Simulation summary

When rhombohedral HfTa₂WC₄ (space group #160) is calculated with MACE-MPA-0 (machine-learned potential), the atomic volume is 11.2 Å^3/atom.
When a two-dimensional structure of WTe₂ (+1% biaxial strain in its plane) is calculated with PBEsol, the minimum optical phonon frequency ω_min at the Γ point (imaginary modes negative) is 121.4 cm^-1.
We ran PBE+D3(BJ) on Cu2GeSe3 (space group Cm) and found that its atomic volume is 21.9 Å^3/atom. Experimentally, Cu2GeSe3 (Cc) has a volume of 21.48 Å³/atom (293 K, diffraction).
We ran HSE06@PBE on rhombohedral SrCaNCl (space group #160) (+3.6% biaxial strain in the (0001) plane, other dimensions held) and found that its theoretical minimum vertical band gap is 3.143 eV.
We ran PW91 on Ba2ZrTiO6 (space group Pmm2) (at 6 GPa) and found that its theoretical minimum vertical band gap is 2.659 eV.
When hexagonal V₂WMoS₈ (space group #187) is calculated with r2SCAN, the magnetic moment per atom is 0.16 Bohr magnetons per atom.
We ran PBE on cubic BaPtSi (space group #198) and found that its unit-cell parameter a is 6.723 Å, its ρ_calc is 7.881 g/cm^3 and its mean nearest-neighbor separation is 2.665 Å. In the lab, it shows a = 6.639 Å (powder X-ray diffraction).
When TaNbTiSi6 (space group P2) is calculated with PET-OMat-S (machine-learned potential), the bulk modulus K is 164 GPa.
When γ-TiCu (space group P4/nmm) is calculated with PBEsol, the electronic DOS in a window of about ±0.2 eV centered on the Fermi energy is 0.616 states/eV per atom and the average Fermi velocity is 3.671 10⁵ m/s.
When ScGaN2 (space group R-3m) is calculated with MACE-MPA-0 (machine-learned potential), the atomic volume is 10.5 Å^3/atom.
We ran PBE+U on monoclinic LiCo₂VO₆ (space group #12) and found that its atomic volume is 10.5 Å^3/atom.
When InGa3Al2P6 (space group P-4m2) (-1% biaxial strain in the (110) plane) is calculated with PBEsol, the minimum optical phonon frequency ω_min at the Γ point (imaginary modes negative) is 59.22 cm^-1.
We ran PBEsol on rock-salt TaC (space group Fm-3m) (+3% uniaxial strain along [001]) and found that its ρ_calc is 14.28 g/cm^3, its mean nearest-neighbor separation is 2.214 Å, its min. C–1NN distance is 2.214 Å, its maximum first-shell C–neighbour separation r_max is 2.288 Å and its mean lateral strain ε_lat is -0.348 %. In experiments on unstrained TaC (face-centred cubic, Fm-3m), the density is 14.3 g/cm³.
We ran PBE on AlGa4PAs4 (space group Cm) and found that its enthalpy of formation is -0.38 eV/atom.
We ran EAM (force field) on orthorhombic FeAuNi₂ (space group #51) and found that its atomic volume is 12.6 Å^3/atom.
We ran MACE-MPA-0 (machine-learned potential) on orthorhombic WNbSi₂ (space group #26) and found that its minimum optical phonon frequency ω_min at the Γ point (imaginary modes negative) is 34.69 cm^-1.
When Ba2PbHf3O9 (space group P4/mmm) (at 5 GPa) is calculated with PBE, the CBM effective mass is 0.89 m_e.
We ran PBEsol on orthorhombic PbSnSbF (space group #38) and found that its theoretical band gap is 0.00 eV.
We ran GFN1-xTB (tight binding) on ZrSi5C6 (space group P3m1) and found that its minimum optical phonon frequency ω_min at the Γ point (imaginary modes negative) is 42.08 cm^-1.
When Au2Al (space group P63/mmc) is calculated with PBE+D4, the electronic DOS in a window of about ±0.2 eV centered on the Fermi energy is 0.220 states/eV per atom.
We ran r²SCAN+D3(BJ) on In3PAsSb (space group Cm) and found that its atomic volume is 29.1 Å^3/atom.
We ran PBEsol on rhombohedral SrSnO₃ (space group #148) (on the lattice of CdSnO3) and found that its mean nearest-neighbor separation is 2.082 Å and its mean bond length between the Sr site and its 6 nearest neighbours is 2.406 Å.
We ran AM05 on Co (space group Fm-3m) and found that its density of states at the Fermi level is 1.189 states/eV per atom, its average Fermi velocity is 3.701 10⁵ m/s, its spin polarisation near the Fermi level is -74.36 %, its c11 is 320.2 GPa, its c12 is 190.6 GPa and its largest on-site spin moment is 1.587 μ_B. As measured, it has a C11 of 225 GPa (298 K) and a C12 of 160 GPa (298 K). As measured, Co (cubic close-packed (fcc), nanocrystalline, Fm-3m) has an ordered moment of 1.8 μB (film, 21.6 nm, for Co, 300 K, SQUID magnetometry).
When rhombohedral AgInTe₂ (space group #160) (+1.6% biaxial strain in the (11-20) plane) is calculated with PBE, the perpendicular strain ε_⊥ along the (11-20) normal is -1.617 %.